Computed values

In the lab, LaNbO4 (C2/c) shows a band gap of 4.35 eV (monoclinic fergusonite, powder, UV-vis diffuse reflectance).
Task: estimate the HSE06 result for m-LaNbO4.
Answer: calculated least direct gap 5.92 eV

In experiments on LaV2Al20 (Fd-3m), the volume is 16.99 Å³/atom (293 K, diffraction).
Task: estimate the r2SCAN result for LaV2Al20 intermetallic in Fd-3m.
Answer: volume 16.5 Å³ per atom